{"compound": "zirconium ruthenium iodide ZrRuI6", "space_group": "P31m", "system": "Y(Zr), 1 out of 6", "method": "r2SCAN+D3(BJ)", "substitutional energy [eV]": -0.73}
{"compound": "ilmenite-type CoMnO3", "system": "vanadium substitutional on Mn, 1 out of 8", "method": "r2SCAN+rVV10", "remark": "doubtful: it includes the strain energy of another functional's geometry", "substitutional energy [eV]": -1.17}
{"compound": "Na2GeO3", "space_group": "Cm", "method": "hybrid DFT (HSE06)", "calculated widest gap in the density of states around EF [eV]": 4.914, "calculated energy gap between occupied and unoccupied states [eV]": 4.914}
{"compound": "intermetallic Ir4CuGa3", "space_group": "I4/mmm", "system": "(100) facet, 6.4 Å slab", "method": "DFT (r2SCAN)", "mean nearest-neighbour distance [angstrom]": 2.539, "separation of the film's two opposite outermost atomic planes [angstrom]": 4.581, "shortest interatomic contact [angstrom]": 2.480}
{"compound": "Ba8Pt3Pd2", "space_group": "C2/m", "method": "DFT (r2SCAN)", "DOS near EF (about ±0.4 eV) [states/eV per atom]": 0.514}
{"compound": "GaAs", "space_group": "P42/mnm", "method": "GFN1-xTB (tight binding)", "atomic volume [A^3/atom]": 25.4, "observed": "GaAs (F-43m): volume 22.59 Å³/atom (diffraction)"}
{"compound": "TaTi7Si7Ge", "space_group": "Pm", "system": "neutral v(Si) (site 1 of 7), supercell size: 32 atoms", "method": "optB88-vdW", "DOS near EF (about ±0.4 eV) [states/eV per atom]": 0.646}
{"compound": "intermetallic Ta3W4", "space_group": "I4/mmm", "system": "(101) facet, 9.5 Å slab", "method": "HSE12", "work function Φ [eV]": 4.06}